Computed values

At the rev-vdW-DF2 level, tetragonal CuGaSeTe [I4mm, tetragonal] shows a ρ_calc of 6.881 g/cm^3, an avg. NN distance r_NN of 2.551 Å, a lattice parameter along the a axis of 3.846 Å, a lattice parameter c of 11.09 Å and an avg. NN distance at the Cu site (4 neighbors) of 2.613 Å. According to PBE+D3(BJ), Ga2YB3N6 [P3m1] has a ρ_calc of 4.407 g/cm^3, an avg. NN distance r_NN of 1.775 Å, a lattice parameter along the a axis of 2.831 Å, a lattice parameter c of 18.72 Å and an avg. NN distance at the Y site (3 neighbors) of 2.095 Å. At the PBEsol level, tetragonal BaCdAsF [P4/nmm, tetragonal] shows a ρ_calc of 6.325 g/cm^3, an avg. NN distance r_NN of 2.698 Å, a lattice parameter along the a axis of 4.379 Å, a lattice parameter c of 9.411 Å and an avg. NN distance at the As site (4 neighbors) of 2.767 Å. In the lab, BaCdAsF (P4/nmm) shows a = 4.401 Å (powder). At the PBE level, PtMnO4 [Cmmm] shows a ρ_calc of 8.404 g/cm^3, an avg. NN distance r_NN of 1.930 Å, a lattice parameter along the a axis of 6.361 Å, a lattice parameter c of 3.060 Å and an avg. NN distance at the Pt site (6 neighbors) of 1.996 Å. According to PBEsol, hcp Pb [P63/mmc] has a ρ_calc of 11.48 g/cm^3, an avg. NN distance r_NN of 3.452 Å, a lattice parameter along the a axis of 3.452 Å, a lattice parameter c of 5.809 Å and an avg. NN distance at the Pb site (12 neighbors) of 3.487 Å. In the lab, it shows a = 3.48, c = 5.59 Å (diffraction). In the lab, Pb (Fm-3m) shows a density of 11340 kg/m³ (sheet). According to PBEsol, tetragonal Ti2Ru4NiAl3 [P4mm, tetragonal] has a ρ_calc of 7.923 g/cm^3, an avg. NN distance r_NN of 2.573 Å, a lattice parameter along the a axis of 3.021 Å, a lattice parameter c of 14.69 Å and an avg. NN distance at the Ni site (14 neighbors) of 2.746 Å. According to PBE, cubic MgNi [Pm-3m, cubic] has a ρ_calc of 4.868 g/cm^3, an avg. NN distance r_NN of 2.640 Å, a lattice parameter along the a axis of 3.048 Å and an avg. NN distance at the Mg site (8 neighbors) of 2.640 Å. At the PBE level, cubic SrSn2 [P4_332, cubic] shows a ρ_calc of 5.068 g/cm^3, an avg. NN distance r_NN of 3.092 Å, a lattice parameter along the a axis of 7.524 Å and an avg. NN distance at the Sn site (3 neighbors) of 2.875 Å. According to PBE, orthorhombic TaNbAsBi [Imm2, orthorhombic] has a ρ_calc of 11.35 g/cm^3, an avg. NN distance r_NN of 2.695 Å, a lattice parameter along the a axis of 3.620 Å, a unit cell dimension b of 3.653 Å, a lattice parameter c of 12.34 Å and an avg. NN distance at the Bi site (6 neighbors) of 2.864 Å. According to PBEsol, FeCoPtMn [Pmmm] (remark: not the ground state) has a ρ_calc of 12.85 g/cm^3, an avg. NN distance r_NN of 2.544 Å, a lattice parameter along the a axis of 3.584 Å, a unit cell dimension b of 3.612 Å, a lattice parameter c of 3.640 Å and an avg. NN distance at the Mn site (12 neighbors) of 2.554 Å. According to PBEsol, hexagonal ScI3O9 [P6_3, hexagonal] has a ρ_calc of 4.760 g/cm^3, an avg. NN distance r_NN of 1.848 Å, a lattice parameter along the a axis of 9.486 Å and an avg. NN distance at the Sc site (6 neighbors) of 2.092 Å. At the r2SCAN level, C3Si5 [Cmm2] shows a ρ_calc of 2.982 g/cm^3, an avg. NN distance r_NN of 1.806 Å, a lattice parameter along the a axis of 5.757 Å, a unit cell dimension b of 6.505 Å, a lattice parameter c of 5.248 Å and an avg. NN distance at the C site (4 neighbors) of 1.818 Å. At the PBE level, tetragonal Mg2ZrSnO6 [P4/mmm, tetragonal] shows a ρ_calc of 4.408 g/cm^3, an avg. NN distance r_NN of 2.177 Å, a lattice parameter along the a axis of 4.069 Å, a lattice parameter c of 8.065 Å and an avg. NN distance at the Mg site (12 neighbors) of 2.869 Å. At the PBEsol level, kieserite-type MgH2SeO5 [C2/c] shows a ρ_calc of 3.180 g/cm^3, an avg. NN distance r_NN of 1.478 Å, a lattice parameter along the a axis of 6.868 Å, a unit cell dimension b of 8.222 Å, a lattice parameter c of 7.643 Å and a β (conventional cell) of 116.3 degrees. At the PBEsol level, orthorhombic MoPN3 [Amm2, orthorhombic] shows a ρ_calc of 4.245 g/cm^3, an avg. NN distance r_NN of 1.707 Å, a lattice parameter along the a axis of 2.746 Å, a unit cell dimension b of 5.319 Å, a lattice parameter c of 9.049 Å and an avg. NN distance at the Mo site (5 neighbors) of 2.006 Å. According to PBEsol, TiCuAl2 [P4/mmm] has a ρ_calc of 4.798 g/cm^3, an avg. NN distance r_NN of 2.705 Å, a lattice parameter along the a axis of 3.914 Å, a lattice parameter c of 3.736 Å and an avg. NN distance at the Cu site (12 neighbors) of 2.726 Å. According to rev-vdW-DF2, rhombohedral GeBiSbSe4 [R3m, rhombohedral] has a ρ_calc of 6.398 g/cm^3, an avg. NN distance r_NN of 2.812 Å, a lattice parameter along the a axis of 4.061 Å, a lattice parameter c of 39.22 Å and an average first-shell bond length around the Se site of 2.935 Å. According to PBEsol, tetragonal HgSnS2 [P4/mmm, tetragonal] has a ρ_calc of 7.303 g/cm^3, an avg. NN distance r_NN of 2.789 Å, a lattice parameter along the a axis of 3.953 Å, a lattice parameter c of 5.579 Å and an avg. NN distance at the Hg site (6 neighbors) of 2.793 Å. According to PBE+D3(BJ), tetragonal Te [P4/mmm, tetragonal] has a ρ_calc of 6.764 g/cm^3, an avg. NN distance r_NN of 3.136 Å, a lattice parameter along the a axis of 3.160 Å, a lattice parameter c of 3.136 Å and a minimum nearest-neighbour distance for Te of 3.136 Å. Measurements on Te (amorphous) find a density of 6 g/cm³ (293 K). According to PBEsol, tetragonal CuAlO2 [P4mm, tetragonal] has a ρ_calc of 4.849 g/cm^3, an avg. NN distance r_NN of 1.935 Å, a lattice parameter along the a axis of 3.617 Å, a lattice parameter c of 3.206 Å and an avg. NN distance at the Al site (4 neighbors) of 1.810 Å. In experiments on CuAlO2 (delafossite, R-3m), the density is 5.06 g/cm³. At the PBEsol level, LaZn [Pm-3m] shows a ρ_calc of 6.756 g/cm^3, an avg. NN distance r_NN of 3.195 Å, a lattice parameter along the a axis of 3.689 Å and an avg. NN distance at the La site (8 neighbors) of 3.195 Å. When it is measured, a = 3.76 Å (diffraction). According to rev-vdW-DF2, orthorhombic AlPN2 [Pmma, orthorhombic] has a ρ_calc of 3.048 g/cm^3, an avg. NN distance r_NN of 1.742 Å, a lattice parameter along the a axis of 5.685 Å, a unit cell dimension b of 3.312 Å, a lattice parameter c of 4.975 Å and an avg. NN distance at the P site (3 neighbors) of 1.737 Å. According to PBEsol, orthorhombic HfVB2 [Pmn2_1, orthorhombic] has a ρ_calc of 9.672 g/cm^3, an avg. NN distance r_NN of 2.070 Å, a lattice parameter along the a axis of 3.071 Å, a unit cell dimension b of 6.078 Å, a lattice parameter c of 4.619 Å and an avg. NN distance at the V site (6 neighbors) of 2.270 Å. According to PBEsol, orthorhombic CaCr2O4 [Imma, orthorhombic] has a ρ_calc of 4.552 g/cm^3, an avg. NN distance r_NN of 2.005 Å, a lattice parameter along the a axis of 6.460 Å, a unit cell dimension b of 6.460 Å, a lattice parameter c of 7.275 Å and an avg. NN distance at the Ca site (4 neighbors) of 2.174 Å. In experiments on CaCr2O4 (phase not stated), the density is 4.8 g/cm³ (pycnometry).